First-principles data

When cubic La3Au3Sb4 (space group I-43d, no. 220) (temperature: 600, bands: hse06, carriers: holes, doping: 19) is calculated with strained cells' levels (r2SCAN, without spin-orbit coupling), the holes' deformation potential is 1.1 eV. When rhombohedral ScAlO3 (space group R3c, no. 161) is calculated with r2SCAN, the energy of formation is -3.53 eV per atom. We ran r2SCAN+rVV10 on Hg4As3P5 (space group P1) and found that its shear modulus is 18 GPa and its Young's modulus is 46 GPa. We ran r2SCAN+rVV10 on Sc3Sb2Te (space group P63/mmc) and found that its energy of formation is -1.24 eV per atom. We ran Meep, on r2SCAN with the gap of HSE06 on LiCuO2 (space group P21/c) (gap: HSE06, wavelength: 248, period: 100, width: 30, height: 150) and found that its wire-grid extinction ratio at 248 nm is 23.0 dB and its wire-grid transmittance at 248 nm is 47 %. We ran r2SCAN on LaGaN2 (space group Pna21) and found that its net moment is 0.00 μB per atom. We ran r2SCAN on orthorhombic Ba3SiTe4Br2 (space group Cmc21, no. 36) and found that its shear modulus is 9 GPa and its Young's modulus is 24 GPa. When monoclinic Cs2BaPbF6 (space group P21/c, no. 14) is calculated with r2SCAN+rVV10, the volume is 22.9 Å³ per atom. We ran r2SCAN+U on rhombohedral Cu3BO3 (space group R-3c, no. 167) and found that its net moment is 0.00 μB per atom. We ran HSEsol on In2SeS (space group R3m) and found that its energy of formation is -0.62 eV per atom. We ran AMSET without the carriers' screening of phonons (r2SCAN's bands fitted to HSE06's, with spin-orbit coupling) on tetragonal AuAlGeTe4 (space group I-4, no. 82) (temperature: 600, bands: hse06, carriers: holes, doping: 19) and found that its Seebeck coefficient with 10¹⁹ holes per cm³ at 600 K by AMSET is 326 μV/K, its peak power factor with holes at 600 K by AMSET is 22.1 μW/(cm K²), its peak power factor with holes at 600 K by AMSET along the best axis is 22.8 μW/(cm K²), its ratio of the best axis's peak power factor with holes at 600 K by AMSET to the worst axis's at that doping is 1.1 and its peak figure of merit with holes at 600 K for an assumed lattice is 0.66. We ran linear response in r2SCAN on orthorhombic Ni3ZnN (space group Cmcm, no. 63) and found that its electron-phonon coupling λ is 0.24. We ran r2SCAN+rVV10 on BiMgZnAlTe2 (space group P3m1) and found that its density is 5.17 g/cm³, its energy above competing phases is 36 meV/atom and its cohesive energy is 2.95 eV/atom. When triclinic CsTiMoO4(AsO4) (space group P-1, no. 2) is calculated with r2SCAN, the calculated least direct gap is 2.43 eV. When monoclinic ScSbO4 (space group P2/c, no. 13) is calculated with r2SCAN, the energy of formation is -2.56 eV per atom. When orthorhombic Y2PaRu2 (space group Immm, no. 71) is calculated with r2SCAN, the density is 8.86 g/cm³, the cohesive energy is 5.99 eV/atom and the states at Fermi level is 1.011 per eV per atom. We ran HSE06 on rhombohedral CaScTaNbO3N3 (space group R3, no. 146) and found that its calculated band gap is 3.22 eV. We ran r2SCAN+U on monoclinic NiPt2O6 (space group C2/c, no. 15) and found that its energy of formation is -0.66 eV per atom. When cubic HoLuTcH6 (space group F-43m, no. 216) is calculated with r2SCAN (remark: 4f moments left out; the magnetic order is undecided), the net moment is 0.07 μB per atom. In experiments on HfSiO4 (I41/amd), the thermal conductivity is 13.3 W/(m K) (polycrystal, 97.6% dense, 303 K, laser flash and hot disk) and the thermal conductivity is 11 W/(m K) (polycrystal, 295 K). We ran Boltzmann equation in PET-MAD, on a structure that the potential relaxed and DFT didn't on tetragonal HfSiO4 (space group I41/amd, no. 141) (temperature: 300) and found that its share of the lattice thermal conductivity that is tunnelling between modes at 300 K by the Boltzmann equation in a learned potential is 1.88 %, its share of the heat-carrying phonons' scattering that is by four-phonon collisions at 300 K by the Boltzmann equation in a learned potential is 3.6 %, its free path beyond which half of the heat is carried at 300 K by the Boltzmann equation in a learned potential is 87.7 nm, its lattice thermal conductivity along a at 300 K by the Boltzmann equation in a learned potential is 18.78 W/(m K), its lattice thermal conductivity along b at 300 K by the Boltzmann equation in a learned potential is 18.78 W/(m K) and its lattice thermal conductivity along c at 300 K by the Boltzmann equation in a learned potential is 26.69 W/(m K). We ran r2SCAN on hexagonal Cu3GeTe2 (space group P63/mmc, no. 194) and found that its density is 7.00 g/cm³, its cohesive energy is 3.31 eV/atom and its states at Fermi level is 0.377 per eV per atom. We ran G0W0 from r2SCAN on orthorhombic PbSc2O4 (space group Pnma, no. 62) (start: r²SCAN) and found that its least direct gap by G0W0 from r2SCAN is 4.47 eV and its excess of the least direct gap over the band gap by G0W0 from r2SCAN is 0.46 eV. We ran r2SCAN on hexagonal BaCo2Al9 (space group P6/mmm, no. 191) and found that its net moment is 0.00 μB per atom. When MgIr2O6 (space group P321) is calculated with r2SCAN, the volume is 10.2 Å³ per atom. When Pt2TiO6 (space group Pbcn) is calculated with Boltzmann equation in r2SCAN+U, the share of the lattice thermal conductivity that is tunnelling between modes at 300 K by the Boltzmann equation in r2SCAN+U is 1.50 %, the ratio of the best direction's lattice thermal conductivity to the worst's at 300 K by the Boltzmann equation in r2SCAN+U is 2.04, the lattice thermal conductivity in its worst direction at 300 K by the Boltzmann equation in r2SCAN+U is 15.11 W/(m K), the mean width of the phonons, as a share of their frequency, at 300 K by the Boltzmann equation in r2SCAN+U is 0.87 % and the mean lattice thermal conductivity at 300 K by the Boltzmann equation in r2SCAN+U is 23.52 W/(m K). When LiCuO (I4/mmm) is measured, the formation enthalpy is -391.1 kJ/mol, or -1.351 eV/atom (powder, 298 K, HCl solution calorimetry at room temperature). When LiCuO (space group I41/acd) is calculated with r2SCAN, the energy of formation is -1.24 eV per atom. We ran vdW-DF-cx on tetragonal Zn2Al2Ge (space group I4/mmm, no. 139) and found that its volume is 16.0 Å³ per atom. When orthorhombic YTcRu(011) (space group Imma, no. 74) is calculated with r2SCAN, the surface energy is 1.92 J/m². When rhombohedral AgTaI6 (space group R-3, no. 148) is calculated with r2SCAN+rVV10, the net moment is 0.00 μB per atom. When monoclinic BaCa2MgCd5AsP5 (space group Cm, no. 8) is calculated with r2SCAN, the energy of formation is -0.79 eV per atom. We ran strained cells' stresses (r2SCAN+rVV10) on orthorhombic SbAsTe3 (space group Pnma, no. 62) and found that its longitudinal modulus, as AMSET was given it is 44 GPa. We ran Boltzmann equation in r2SCAN+rVV10 on tetragonal SrSn4Te5 (space group I4, no. 79) (temperature: 300) and found that its mean lattice thermal conductivity at 300 K by the Boltzmann equation in r2SCAN is 0.99 W/(m K), its lattice thermal conductivity in its worst direction at 300 K by the Boltzmann equation in r2SCAN is 0.90 W/(m K), its ratio of the best direction's lattice thermal conductivity to the worst's at 300 K by the Boltzmann equation in r2SCAN is 1.31, its mean width of the phonons, as a share of their frequency, at 300 K by the Boltzmann equation in r2SCAN is 7.33 % and its share of the lattice thermal conductivity that is tunnelling between modes at 300 K by the Boltzmann equation in r2SCAN is 34.93 %.